HSE06 hybrid DFT run on rhombohedral tellurium trioxide (R-3c) finished: computed bandgap = 2.93 eV; vs experiment: optical gap 3.1 eV (at an unstated temperature, by diffuse reflectance)